## rhombohedral Nb3W4 (space group R-3m)
DFT (PBEsol) results
remark: without LO-TO splitting
top zone-centre optical mode: 245 cm-1

## tetragonal GaPPd2Sr (space group I4mm)
r2SCAN meta-GGA results
remark: without LO-TO splitting
top zone-centre optical mode: 258 cm-1

## cubic AlCu (space group Pm-3m), +2.4% biaxial (001) strain at constant perpendicular cell length
BEEF-vdW results
remark: without LO-TO splitting
top zone-centre optical mode: 217 cm-1

## CrSiTe3 (space group R-3), +1.6% uniaxial strain along [1-100]
r²SCAN+D3(BJ) results
remark: without LO-TO splitting
top zone-centre optical mode: 517 cm-1
experiment: unstrained CrSiTe3 (R-3): highest zone-centre phonon 518.4 cm⁻¹ (single crystal, high-resolution Raman)

## rhombohedral AgAuCl6 (space group R-3), (0001) biaxial strain, ε = -1%
r2SCAN meta-GGA results
remark: without LO-TO splitting
top zone-centre optical mode: 309 cm-1

## Zr2N (space group I41/amd)
HSE06 hybrid DFT results
remark: without LO-TO splitting
top zone-centre optical mode: 542 cm-1

## orthorhombic AsBiCa2Mg (space group Cmc2_1)
r2SCAN meta-GGA results
remark: without LO-TO splitting
top zone-centre optical mode: 283 cm-1

## rhombohedral C2Ge2Si5Sn (space group R3m)
PET-MAD-S 1.6 (machine-learned potential) results
remark: without LO-TO splitting
top zone-centre optical mode: 755 cm-1

## monoclinic Ge3MoSiW (space group Cm)
DFT (PBEsol) results
remark: without LO-TO splitting
top zone-centre optical mode: 349 cm-1

## tetragonal BaN2Sn (space group I-42d)
HSE06 hybrid DFT results
remark: without LO-TO splitting
top zone-centre optical mode: 702 cm-1

## Ba4SnSiSe8 (space group Pm), on the lattice of Ba4SnSiS8
r2SCAN meta-GGA results
remark: without LO-TO splitting
top zone-centre optical mode: 446 cm-1

## RbCsSc2S4 (space group P-6m2)
r2SCAN meta-GGA results
remark: without LO-TO splitting
top zone-centre optical mode: 366 cm-1

## orthorhombic Au2CuMg3 (space group Cmmm)
DFT (PBEsol) results
remark: without LO-TO splitting
top zone-centre optical mode: 285 cm-1

## CuBi3O6 (space group P2/m)
DFT (PBEsol) results
remark: without LO-TO splitting
top zone-centre optical mode: 586 cm-1

## ZrMn2O6 (space group P-31m), at 10 GPa
MACE-MPA-0 (machine-learned potential) results
remark: not the ground state; without LO-TO splitting
top zone-centre optical mode: 733 cm-1

## tetragonal Ag2CuMg3 (space group P4/mmm)
PET-MAD-S 1.6 (machine-learned potential) results
remark: without LO-TO splitting
top zone-centre optical mode: 272 cm-1

## tetragonal ordered Zn0.25Hg0.75Se (space group I-42m)
PET-MAD-S 1.6+D3(BJ) (machine-learned potential) results
remark: without LO-TO splitting
top zone-centre optical mode: 205 cm-1

## hexagonal AgO2Sc (space group P6_3/mmc), external pressure of 4 GPa
DFT (PBEsol) results
remark: without LO-TO splitting
top zone-centre optical mode: 696 cm-1

## orthorhombic Co6CrMo2Zn3 (space group Cmmm)
DFT (PBEsol) results
remark: without LO-TO splitting
top zone-centre optical mode: 298 cm-1

## hcp Ar, external pressure of 2 GPa
PET-OMat-S+D3(BJ) (machine-learned potential) results
remark: without LO-TO splitting
top zone-centre optical mode: 121 cm-1

## VRu2 (space group Immm), on the lattice of VNi2
r2SCAN meta-GGA results
remark: without LO-TO splitting
top zone-centre optical mode: 347 cm-1

## SbO2F (space group Cc)
PET-OMat-S+D3(BJ) (machine-learned potential) results
remark: without LO-TO splitting
top zone-centre optical mode: 850 cm-1

## PbSn2Te3 (space group Immm)
DFT (PBEsol) results
remark: without LO-TO splitting
top zone-centre optical mode: 113 cm-1

## infinite-layer CaCuO2
DFT (PBEsol) results
remark: without LO-TO splitting
top zone-centre optical mode: 603 cm-1
experiment: CaCuO2 (infinite-layer, P4/mmm): highest zone-centre phonon 573 cm⁻¹ (film, 300 K, infrared reflectivity)

## trigonal Hf2O6Ti (space group P-3m1)
rVV10 results
remark: without LO-TO splitting
top zone-centre optical mode: 561 cm-1

## orthorhombic AtBr3 (space group Cmc2_1)
rVV10 results
remark: without LO-TO splitting
top zone-centre optical mode: 174 cm-1

## In4Al2As3Sb3 (space group P3m1), on the lattice of In4Ga2As3Sb3
PET-MAD-S 1.6 (machine-learned potential) results
remark: without LO-TO splitting
top zone-centre optical mode: 358 cm-1

## trigonal BiGaO6S (space group P312)
r²SCAN+D3(BJ) results
remark: without LO-TO splitting
top zone-centre optical mode: 760 cm-1

## gamma-Br3CsSn
PET-OMat-S (machine-learned potential) results
remark: without LO-TO splitting
top zone-centre optical mode: 163 cm-1

## NaCl-type CdSe, (001) biaxial strain, ε = +2%
DFT (PBEsol) results
remark: without LO-TO splitting
top zone-centre optical mode: 123 cm-1
experiment: unstrained CdSe (wurtzite, P63mc): zone-centre TO phonon 166 cm⁻¹ (single crystal, A1)

## EuMg6In2 (space group P4/mmm)
PET-OMat-S (machine-learned potential) results
remark: without LO-TO splitting
top zone-centre optical mode: 236 cm-1

## tetragonal Br2Cl4Cs2Se (space group I4/mmm), (001) biaxial strain, ε = +3%
r2SCAN meta-GGA results
remark: without LO-TO splitting
top zone-centre optical mode: 257 cm-1